{"formula": "tetragonal SrSiAs2", "sg": "I-42d", "case": "(110) slab, t_film = 5.0 Å", "xc": "PBEsol+D3(BJ)", "electron affinity (EA) [eV]": 3.2}
{"formula": "orthorhombic NbPt2", "sg": "Immm", "case": "(100) slab, t_film = 5.6 Å", "xc": "r²SCAN", "surface energy per unit area [J/m^2]": 2.4}
{"formula": "GdVO4", "sg": "I41/amd", "xc": "vdW-DF2", "largest on-site spin moment [μB]": 6.758}
{"formula": "trigonal Y3Sb2Se", "sg": "P-3m1", "case": "S-on-Se substitution, 1/4 substitution", "xc": "r²SCAN", "electronic density of states near the Fermi level (within about 0.4 eV) [states/eV per atom]": 0.292}
{"formula": "IrCo2Ag", "sg": "R-3m", "case": "Ni substituting for Co (next to 9 Co and 3 Ir), 6.25% Ni", "xc": "r²SCAN", "electronic density of states near the Fermi level (within about 0.4 eV) [states/eV per atom]": 0.852, "spin polarisation in the vicinity of the Fermi level [%]": -39.55, "total magnetic moment per cell [μB]": 29.62, "largest on-site spin moment [μB]": 2.072}
{"formula": "cubic InAu", "sg": "Pm-3m", "xc": "PBEsol", "volume [Å³/atom]": 20}
{"formula": "ScCoPtGa", "sg": "F-43m", "xc": "PBEsol+DMFT", "largest long-lived d-shell local moment in the paramagnetic state [μB]": 0.835, "largest equal-time local magnetic moment of any d shell [μB]": 1.546, "quasiparticle mass renormalization": 2.672}
{"formula": "hexagonal Ru5Rh", "sg": "P-6m2", "case": "(11-20) slab, t_film = 5.4 Å", "xc": "r²SCAN", "E_vac − EF [eV]": 4.6}
{"formula": "trigonal Sr2NiF6", "sg": "P-3m1", "xc": "PET-OMat-S (machine-learned potential)", "bulk modulus B0 [GPa]": 78}
{"formula": "cubic Cu5Sn", "sg": "F-43m", "xc": "HSE06", "electronic density of states near the Fermi level (within about 0.4 eV) [states/eV per atom]": 0.322}
{"formula": "tetragonal GeSc2Te4", "sg": "I-4", "xc": "vdW-DF-cx", "volume [Å³/atom]": 36}
{"formula": "trigonal TiTa5Al2C4", "sg": "P3m1", "case": "Mg-on-Ti substitution, 1/4 substitution", "xc": "r²SCAN", "substitution energy E_sub [eV]": 2.3}
{"formula": "tetragonal YPt2GaSi", "sg": "P4/nmm", "case": "(100) slab, t_film = 6.2 Å", "xc": "PET-OMAD-S (machine-learned potential)", "surface energy per unit area [J/m^2]": 1.4}
{"formula": "PdPtCu5", "sg": "Cm", "xc": "EAM (force field)", "volume [Å³/atom]": 13}
{"formula": "orthorhombic MgMn2O4", "sg": "Fddd", "xc": "optB88-vdW+U", "largest on-site spin moment [μB]": 3.789}
{"formula": "orthorhombic InGaSSe", "sg": "Pmn2_1", "case": "(100) slab, t_film = 11.7 Å", "xc": "HSE06", "ionisation energy [eV]": 6.3}
{"formula": "monoclinic HfNb3CN2", "sg": "C2", "case": "Si-on-C substitution, 1/5 substitution", "xc": "r²SCAN", "substitution energy E_sub [eV]": 4.1}
{"formula": "cubic Fe3Ge", "sg": "Pm-3m", "xc": "PBEsol+SOC", "electronic density of states near the Fermi level (within about 0.4 eV) [states/eV per atom]": 0.969, "largest on-site spin moment [μB]": 2.195, "maximum absolute local orbital moment [μB]": 0.065, "expt.": "ordered moment = 2.2 μB (for Fe, magnetization and Mossbauer spectroscopy)"}
{"formula": "hexagonal ZnWN2", "sg": "P6_3mc", "xc": "LDA", "remark": "doubtful: it includes the strain energy of another functional's geometry", "formation energy [eV per atom]": -0.7}
{"formula": "CdI2-type HfTe2", "case": "Ga-on-Hf substitution, 1/9 substitution", "xc": "rev-vdW-DF2", "electronic density of states near the Fermi level (within about 0.4 eV) [states/eV per atom]": 0.296}
{"formula": "orthorhombic ScPdSi", "sg": "Pnma", "case": "(001) slab, t_film = 11.2 Å", "xc": "PBEsol", "E_vac − EF [eV]": 3.5}
{"formula": "kesterite Cu2ZnGeS4", "case": "Ag-on-Cu substitution (site 1 of 2), 1/8 substitution", "xc": "GAM", "substitution energy E_sub [eV]": 0.3}
{"formula": "PtAg", "sg": "Pmmn", "case": "Pb substituting for Ag, 1 in 16", "xc": "HSE06", "electronic density of states near the Fermi level (within about 0.4 eV) [states/eV per atom]": 0.344}
{"formula": "tetragonal PtPb2", "sg": "I4/mcm", "case": "Bi-on-Pb substitution, 1/16 substitution", "xc": "r²SCAN", "electronic density of states near the Fermi level (within about 0.4 eV) [states/eV per atom]": 0.461}
{"formula": "monoclinic Ba2GeO2Te2", "sg": "P2_1/m", "case": "(110) slab, t_film = 9.3 Å", "xc": "PBEsol", "average nearest-neighbour interatomic distance [Å]": 2.234, "slab thickness between the outermost nuclei [Å]": 8.095, "shortest nearest-neighbor distance [Å]": 1.795}
{"formula": "Sc4RhPt2Zn", "sg": "R-3m", "case": "(10-10) surface, 4.0 Å film", "xc": "PBEsol", "surface energy per unit area [J/m^2]": 1.6}
{"formula": "monoclinic AgBi2O3F", "sg": "P2_1/m", "xc": "DD-r²SCANH+SOC", "theoretical largest spacing between adjacent energy levels near the Fermi level [eV]": 2.908, "theoretical ε(lowest unoccupied) − ε(highest occupied) [eV]": 2.908}
{"formula": "tetragonal VFeGa", "sg": "I4mm", "xc": "MACE-MPA-0 (machine-learned potential)", "elastic tensor component C44 [GPa]": 97.42, "Hill-averaged Poisson ratio": 0.297, "polycrystalline P-wave velocity [km s⁻¹]": 5.399, "polycrystalline shear wave velocity [km s⁻¹]": 2.899, "Debye temperature ΘD from the average sound velocity [K]": 413.4}
{"formula": "K3NbO2S2", "sg": "Fmm2", "case": "(110) surface, 17.2 Å film", "xc": "MACE-MPA-0 (machine-learned potential)", "surface energy per unit area [J/m^2]": 0.3}
{"formula": "SrYCuS3", "sg": "P21/m", "case": "(010) surface, 3.9 Å film", "xc": "r²SCAN", "ionisation energy [eV]": 4.9}
{"formula": "rhombohedral Rb3K2AgSb2", "sg": "R-3m", "xc": "sX-LDA", "theoretical min. direct gap [eV]": 1.087}
{"formula": "cubic Sc6Ga2O", "sg": "Fm-3m", "xc": "optB86b-vdW", "electronic density of states near the Fermi level (within about 0.4 eV) [states/eV per atom]": 1.004}